{"formula": "L12 LuAl3", "xc": "PET-OMat-S (machine-learned potential)", "atomic volume [Å^3/atom]": 19}
{"formula": "TiTa2VC4", "sg": "P4/mmm", "xc": "PBEsol", "atomic volume [Å^3/atom]": 10}
{"formula": "Nb2RuCu", "sg": "I4/mmm, No. 139", "xc": "r²SCAN", "atomic volume [Å^3/atom]": 15}
{"formula": "CoOs3Al4", "sg": "Im-3m, No. 229", "xc": "LDA", "atomic volume [Å^3/atom]": 13}
{"formula": "Li", "sg": "Fm-3m", "measured": "volume 21.35 Å³/atom (diffraction)", "xc": "PET-OMAD-S (machine-learned potential)", "atomic volume [Å^3/atom]": 20}
{"formula": "wurtzite zinc(II) oxide", "measured": "volume 11.90 Å³/atom (293 K, diffraction)", "xc": "PBEsol", "atomic volume [Å^3/atom]": 12}
{"formula": "Pt", "sg": "Fm-3m", "measured": "volume 15.08 Å³/atom (diffraction)", "xc": "MACE-MPA-0 (machine-learned potential)", "atomic volume [Å^3/atom]": 16}
{"formula": "TiW2", "sg": "P-3m1", "xc": "PBEsol", "atomic volume [Å^3/atom]": 16}
{"formula": "YScSb2", "sg": "P4/mmm, No. 123", "xc": "PET-OMAD-S (machine-learned potential)", "atomic volume [Å^3/atom]": 27}
{"formula": "zinc-blende boron phosphide", "case": "-0.5% strain applied along the [110] axis", "measured": "unstrained BP (F-43m): volume 11.68 Å³/atom (diffraction)", "xc": "PET-MAD-S 1.6 (machine-learned potential)", "atomic volume [Å^3/atom]": 12}
{"formula": "Mg2SiO4", "sg": "Fd-3m", "case": "at 7.5 GPa", "measured": "Mg2SiO4 (Fd-3m) at ambient pressure: volume 9.36 Å³/atom (diffraction)", "xc": "revTPSS", "atomic volume [Å^3/atom]": 9}
{"formula": "rock-salt quicklime", "case": "external pressure of 5 GPa", "measured": "CaO (Fm-3m) at ambient pressure: volume 13.95 Å³/atom (298 K, diffraction)", "xc": "PET-MAD-S 1.6 (machine-learned potential)", "atomic volume [Å^3/atom]": 13}
{"formula": "MgHg2Te3", "sg": "I-4m2, No. 119", "xc": "PBEsol", "atomic volume [Å^3/atom]": 34}
{"formula": "ZrSiC2", "sg": "R3m, No. 160", "case": "external pressure of 5 GPa", "xc": "r²SCAN", "atomic volume [Å^3/atom]": 13}
{"formula": "B19 WIr", "sg": "Pmma", "case": "+1.5% biaxial strain in the (001) plane", "measured": "unstrained WIr (Pmma): volume 14.78 Å³/atom (diffraction)", "xc": "PBEsol", "atomic volume [Å^3/atom]": 15}
{"formula": "Ti", "sg": "Fm-3m", "measured": "Ti (P63/mmc): volume 17.66 Å³/atom (diffraction)", "xc": "MEAM (force field)", "atomic volume [Å^3/atom]": 17}
{"formula": "Hf2TiC3", "sg": "P-3m1, No. 164", "xc": "r²SCAN", "atomic volume [Å^3/atom]": 12}
{"formula": "defect chalcopyrite HgGa2S4", "sg": "I-4", "measured": "volume 22.21 Å³/atom (diffraction)", "xc": "WC", "atomic volume [Å^3/atom]": 23}
{"formula": "AgMo", "sg": "P4/nmm", "xc": "PET-OMAD-S (machine-learned potential)", "atomic volume [Å^3/atom]": 16}
{"formula": "rock-salt NaBr", "sg": "Fm-3m", "case": "+3% biaxial strain in the (111) plane", "measured": "unstrained NaBr (Fm-3m): volume 26.64 Å³/atom (diffraction)", "xc": "PET-MAD-S 1.6 (machine-learned potential)", "atomic volume [Å^3/atom]": 27}
{"formula": "perovskite potassium trifluorozincate", "measured": "volume 13.29 Å³/atom (diffraction)", "xc": "r²SCAN", "atomic volume [Å^3/atom]": 13}
{"formula": "delafossite CuRhO2", "sg": "R-3m", "measured": "volume 11.71 Å³/atom (diffraction)", "xc": "PBEsol", "atomic volume [Å^3/atom]": 12}
{"formula": "ordered Sn0.5Ge0.5O2", "sg": "Cmmm, No. 65", "xc": "rigid-ion Morse (force field)", "atomic volume [Å^3/atom]": 11}
{"formula": "ordered HgSe0.5Te0.5", "sg": "P-4m2, No. 115", "xc": "LDA", "atomic volume [Å^3/atom]": 31}